DFT (PBE) gives CuAlW2O8 (space group C2/c) a hole mass (harmonic mean over directions) of 2.928 m_e. DFT (PBE) gives the (010) surface plane of ordered Sn0.5Ge0.5N (space group Ima2) (11.7-Å-thick slab) a surface energy of 0.99 J/m2. MACE-MPA-0 (machine-learned potential) predicts that Li2TaNbO6 (space group R-3) has a shear modulus (Hill average) of 95.42 GPa, a Young's modulus (Hill average) of 233.7 GPa, an elastic constant C11 of 266.2 GPa, an elastic constant C12 of 56.11 GPa, an elastic constant C13 of 94.57 GPa and an elastic constant C33 of 250.2 GPa. PBE+D3(BJ) gives a sheet of TiSSe (space group P3m1) (1 layer) a cleavage energy of 0.53 J/m2. DFT-LDA predicts that As at the Se position (As(Se)) (next to 3 Ga) in In3GaTe2Se2 (space group P3m1) (site fraction 1/8) (remark: doubtful: it includes the strain energy of another functional's geometry) has a substitution energy of 0.88 eV. DFT (PBE) predicts that rhombohedral alite (tricalcium silicate) has a lattice constant a of 7.189 Å and a lattice constant c of 25.48 Å. Measurements on Ca3SiO5 (R3m) find a = 7.15, c = 25.56 Å (hatrurite). MEAM (force field) gives the (110) surface plane of titanium (Ti) (space group Fm-3m) (5.7-Å-thick slab) a surface energy of 2.58 J/m2. When Ti (phase not stated) is measured, the mean surface energy is 1.7 J/m² (high temperature, printed temperature unit doubtful). DFT (PBEsol) predicts that Zn3F2Br4 (space group I4/mmm) has a volume of 24.0 Å³/atom. DFT (PBEsol) gives the (11-20) surface plane of N-phase sodium niobate (10.8-Å-thick slab) an electron affinity of 3.83 eV. DFT (PBEsol) predicts that the (001) surface of rock-salt LiCl (space group Fm-3m) (12.9 Å film) has a surface energy of 0.18 J/m2. LAK gives CoPdNi4Si12 (space group Cmmm) (remark: doubtful: it includes the strain energy of another functional's geometry) an energy of mixing from CoNi2Si6 and PdNi2Si6 in the I4/mmm structure of 9.104 meV/atom. rSCAN gives the (010) surface plane of ordered Mo0.75W0.25Si2 (space group Immm) (3.9-Å-thick slab) (remark: doubtful: it includes the strain energy of another functional's geometry) a surface energy of 2.44 J/m2. DFT (PBEsol) gives Sb at the Te position (Sb(Te)) (site 2 of 2) in a sheet of ordered GeTe0.75Se0.25 (16.7% Sb substitution) (remark: doubtful) a work function of 4.32 eV. PBE+D3(BJ) gives Pt2Se2TeS (space group Pm) a density of states within about 0.4 eV of the Fermi level of 0.280 states/eV per atom and an energy of mixing from PtSeTe and PtSeS in the P3m1 structure of 19.52 meV/atom. DFT (PBE) predicts that Y2TaSbO8 (space group P2) has a mean distance from Ta to its 6 nearest neighbours of 2.032 Å and a mean distance from Sb to its 6 nearest neighbours of 2.027 Å. DFT (PBEsol) predicts that Cu substituting for Fe in FePtNi6 (space group Fm-3m) (1 in 4) has a substitution energy of 0.04 eV. HSE06@PBE gives a sheet of indium monotelluride (InTe) (space group R3m) (2-layer) a theoretical band gap of 1.47 eV. Experiment gives InTe (P63/mmc) a band gap of 1.8 eV (film, 2 layers, scanning tunnelling spectroscopy). MACE-MPA-0 (machine-learned potential) predicts that the (11-20) surface of SnGeSb2 (space group R3m) (7.3 Å film) has a surface energy of 0.21 J/m2. DFT (PBE) gives the (100) surface of MgZnTe2 (space group Pmn21) (4.5 Å film) an electron affinity of 2.98 eV. DFT (PBEsol) predicts that a (11-20) film of ordered Mg0.5Zn0.5O (approx. thickness: 8 Å, orientation: {110} (parent cubic basis)) has a lattice constant a of 5.559 Å, a lattice constant b of 5.602 Å, a mean distance to the nearest neighbour of 1.918 Å and a height between the outermost atoms of 6.456 Å. DFT (PBE) predicts that ZrTiN (space group Pmn21) has a formation energy of -1.24 eV/atom. HSE06 hybrid DFT gives a sheet of ordered Hf0.5Zr0.5S2 (space group C2/m) (2-layer) a theoretical smallest direct gap of 1.848 eV. DFT (PBEsol) predicts that the (001) surface plane of Mg2AgSn2 (space group I41/amd) (15.7-Å-thick slab) has a surface energy of 0.58 J/m2. PET-OMAD-S (machine-learned potential) gives Ta3Nb3P4N2 (space group C2) a volume of 14.0 Å³/atom.